Compound & Symmetry & Case & Functional & Cell volume per atom [A^3/atom] & observed \\
\hline
Na2LiTl2Br5 & C2/m & - & HSE06 & 30.6 & - \\
orthorhombic MgAs2 & Pna2_1 & - & PET-OMat-S (machine-learned potential) & 27.7 & - \\
Cs3Rb5S4 & Pm & - & PET-MAD-S 1.6 (machine-learned potential) & 37.5 & - \\
Ti3HfCN3 & I4mm & - & r2SCAN+D3(BJ) & 10.1 & - \\
Cd2Br3Cl3 & C2 & at 0.5 GPa & r²SCAN & 30.5 & - \\
orthorhombic GaIn3N4 & Pmn2_1 & - & BEEF-vdW & 15.1 & - \\
tetragonal ZrTi2AgN & P4/mmm & +2% uniaxial strain along [110] & HSE06 & 15.4 & - \\
trigonal Sr2MgH6 & P-3m1 & - & SCAN & 12.0 & - \\
orthorhombic Ga2S3 (digallium trisulfide) & Pbcn & - & LDA & 17.1 & Ga2S3 (Cc): volume = 21.34 Å³/atom (294 K, diffraction) \\
tetragonal W2Mo2Si7Ge & I4mm & - & AM05 & 13.4 & - \\
tetragonal BeZn3Te4 & I-42m & +1% biaxial strain in the (001) plane & OFR2 & 26.5 & - \\
MnCo3 & Pm-3m & - & MACE-MPA-0 (machine-learned potential) & 11.2 & - \\